Co6Li2CdSi3 (space group Cmmm), on the lattice of Co6Zn2CdSi3
functional: r²SCAN
net spin moment: 0.18 μ_B/atom

TiWMoCo (space group Imm2)
functional: LDA
net spin moment: 0.00 μ_B/atom

MnCo2 (space group Fd-3m)
functional: SCAN
net spin moment: 2.46 μ_B/atom

MnCo2Ni9 (space group P4/mmm), P = 4 GPa
functional: r2SCAN+rVV10
net spin moment: 1.17 μ_B/atom

AgCo5Al6 (space group Cmmm)
functional: r²SCAN
net spin moment: 0.26 μ_B/atom

Co2FeSi (space group Fm-3m), +5.4% shear strain between [001] and [110]
functional: GGA-PBEsol
net spin moment: 1.29 μ_B/atom
observed: unstrained Co2FeSi (L2_1, Fm-3m): saturation moment per atom 1.5 μB (5 K, bulk, prepared at 1000 C)

RhNiCuPt2 (space group P3m1), P = 3 GPa
functional: BEEF-vdW
net spin moment: 0.52 μ_B/atom

CuV2O6 (space group P-1), -2.4% (001) biaxial strain, out-of-plane dimension fixed
functional: PBEsol+U
net spin moment: 0.11 μ_B/atom

Ni2Mo3O8 (space group P6_3mc), -1% (0001) biaxial strain
functional: GGA-PBEsol
remark: doubtful: this method may have relaxed the cell to another structure than the given one
net spin moment: 0.30 μ_B/atom

L12 FePd3 (space group Pm-3m)
functional: TM
net spin moment: 1.09 μ_B/atom
observed: saturation moment per atom 1.06 μB (Cu3Au type, 300 K)

Li2MnAs2O7 (space group C2/c)
functional: PBE+U
net spin moment: 0.00 μ_B/atom

Mn3Ag2 (space group I4/mmm)
functional: PBEsol+SOC
net spin moment: 2.16 μ_B/atom

NpIr2Si2 (space group P4/nmm), uniaxial strain ∥ [001]: +1.5%
functional: r²SCAN
remark: not the ground state
net spin moment: 0.73 μ_B/atom

AlB2-type CrB2, -1% (0001) biaxial strain
functional: vdW-DF2
net spin moment: 0.32 μ_B/atom

La2Ni17 (space group R-3m)
functional: HSE12s
net spin moment: 0.75 μ_B/atom

Gd2Pd6In (space group P-3m1), uniaxial strain ∥ [0001]: -0.75%
functional: r²SCAN
net spin moment: 1.60 μ_B/atom

high-temperature V3O5, P = 2.5 GPa
functional: GAM
net spin moment: 0.62 μ_B/atom

KUCuS3 (space group Cmcm), uniaxial strain ∥ [001]: +0.5%
functional: r²SCAN
net spin moment: 0.33 μ_B/atom

EuFe5 (space group P6/mmm)
functional: GGA-PBEsol
net spin moment: 2.58 μ_B/atom

Fe4Co4PtNi (space group Amm2), P = 10 GPa
functional: LDA
net spin moment: 1.46 μ_B/atom

UAsS (space group I4/mmm)
functional: N12
net spin moment: 0.75 μ_B/atom
observed: UAsS (P4/nmm): saturation moment per atom 0.39 μB (4.2 K, spontaneous moment from easy-axis magnetisation)

Co6Ge5Al (space group Cmmm)
functional: r²SCAN
net spin moment: 0.43 μ_B/atom

Fe2B (space group I4/mcm), -2.4% (001) biaxial strain
functional: TM
net spin moment: 1.20 μ_B/atom
observed: unstrained Fe2B (I4/mcm): saturation moment per atom 1.27 μB (0 K, absolute saturation)

GdPd2In3 (space group P6/mmm)
functional: GGA-PBEsol
net spin moment: 1.19 μ_B/atom

Mn2Mg5Ga (space group Pbam)
functional: r²SCAN
net spin moment: 0.93 μ_B/atom

Heusler LuNi2Sn, with the lattice vectors of UNi2Sn
functional: LDA
net spin moment: 0.00 μ_B/atom

Ir3Co (space group Imm2), 120-degree spiral spin configuration
functional: LDA
net spin moment: 0.00 μ_B/atom

ScTaCo4Ga2 (space group P-6m2)
functional: LDA
net spin moment: 0.04 μ_B/atom

HgMnSeTe (space group P3m1)
functional: LDA
net spin moment: 1.23 μ_B/atom

Ti2Si2O7 (space group C2/m), uniaxial strain ∥ [010]: +1.5%
functional: GGA-PBEsol
net spin moment: 0.18 μ_B/atom

MnCu4S5 (space group I-4), -2% (001) biaxial strain
functional: GGA-PBEsol
remark: doubtful: the smearing may have much effect on the result
net spin moment: 0.10 μ_B/atom

Co3AsO8 (space group R-3m), at 10 GPa
functional: r²SCAN
net spin moment: 0.17 μ_B/atom